Computed values

formula, symmetry, system, theory, remark, result, measured
MgCuZn2, I4/mmm, -, PET-MAD-S 1.6 (machine-learned potential), -, V/N 14.4 Å³ per atom, -
Ta2PtAl3, P63/mmc, -, HSE06, -, C33 381.4 GPa; C44 119.0 GPa; Poisson's ratio (Voigt–Reuss–Hill average) 0.243; vL (polycrystal) 5.537 km s⁻¹; polycrystalline transverse sound velocity 3.228 km s⁻¹; Debye temperature derived from elastic moduli 428.7 K, -
CaRuAl₂, #123, -, r²SCAN, -, V/N 18.1 Å³ per atom, -
ZrAuLi₂, #25, -, r²SCAN, -, crystal density 6.846 g cm⁻³; average distance from each atom to its closest neighbor 2.764 Å; unit-cell parameter a 2.958 Å; cell parameter along the b axis 3.446 Å; lattice parameter c 7.186 Å; mean distance d_avg of the 12 nearest atoms from the Li site 2.960 Å, -
LiIn₂BiS₂, #119, -, r²SCAN, -, crystal density 5.182 g cm⁻³; average distance from each atom to its closest neighbor 2.556 Å; unit-cell parameter a 4.369 Å; lattice parameter c 17.11 Å; mean distance d_avg of the 4 nearest atoms from the Bi site 2.841 Å, -
CdIn₂SnN₄, #121, -, GGA-PBEsol, -, V/N 15.5 Å³ per atom, -
LaAgAu₂, #139, in the unit cell of LaRhAu₂, vdW-DF-C09, -, D(E) averaged from about 0.2 eV below to about 0.2 eV above EF 0.618 states/eV per atom; average band velocity magnitude at EF 4.670 10⁵ m/s, -
PtCu₂Al, #10, -, r2SCAN+SOC, -, V/N 13.1 Å³ per atom, -
In₃GaSe₂S₂, #8, under an applied pressure of 6 GPa, r2SCAN+D3(BJ), -, V/N 21.1 Å³ per atom, -
GaPTe₂Se₂, #1, -, HSE06, -, theoretical energy gap 1.42 eV, -
SrAg2GeS2Se2, C2, -, HSE06, -, theoretical Eg^dir 1.383 eV; directional harmonic mean hole mass ⟨1/mh*⟩⁻¹ 0.381 m₀, -
VTaNb, #107, -, AM05, -, D(E) averaged from about 0.2 eV below to about 0.2 eV above EF 1.497 states/eV per atom; average band velocity magnitude at EF 4.077 10⁵ m/s, -
Cs2KRbAu2P2, Pm, -, AK13, -, mean electronic dielectric constant ε∞ 4.922; directionally averaged long-wavelength refractive index 2.219, -
CaCo₂As₂, #164, -, r²SCAN, -, V/N 17.4 Å³ per atom, -
V₂B₃, #63, +2% biaxial strain parallel to (001), GGA-PBEsol, -, V/N 8.4 Å³ per atom, unstrained V2B3 (Cmcm): volume = 8.41 Å³/atom (diffraction)
AgCuAl2O4, P-6m2, +0.5% biaxial strain in the (0001) plane, r2SCAN0, -, theoretical Eg^dir 4.385 eV, -
LaTiSi, #129, -, mBEEF, -, formation enthalpy -0.57 eV per atom, -
CoV, #221, -, r2SCAN+rVV10, -, net spin moment 0.98 μB/atom, -
B3 AlSb, -, +0.8% biaxial strain parallel to (110), PET-OMat-S (machine-learned potential), -, mean phonon thermal conductivity κph at a temperature of 300 K 38.75 W m⁻¹ K⁻¹; lattice thermal conductivity (κxx + κyy + κzz)/3 at room temperature with one isotope per element 40.05 W m⁻¹ K⁻¹, "unstrained AlSb (sphalerite, F-43m): thermal conductivity = 60 W/(m K) (300 K)"
SrTaIr, #129, -, SCAN, -, D(E) averaged from about 0.2 eV below to about 0.2 eV above EF 0.691 states/eV per atom, -
ZnPbGeO₄, #26, -, HSE06, doubtful, theoretical energy gap 0.32 eV, -
MgVO₃, #63, +1.6% biaxial strain parallel to (100), LDA, -, theoretical energy gap 0.81 eV, -
La₂CuSi, #225, -, WC, -, D(E) averaged from about 0.2 eV below to about 0.2 eV above EF 0.897 states/eV per atom; average band velocity magnitude at EF 2.688 10⁵ m/s, -
cotunnite HfO2, Pnma, -, HSEsol, -, theoretical Eg^dir 4.887 eV, HfO2 (phase not stated): smallest direct gap = 5.9 eV